Calculated properties

[DFT (PBEsol)] Cr3Si-type Nb₃Sb: ρ(300 K) = 63 μΩ-cm; vs observed: resistivity 70 μΩ cm (single crystal, 295 K, spot-welded leads)
[DFT (PBEsol)] tetragonal NbWMo (I4mm): ρ(300 K) = 4 μΩ-cm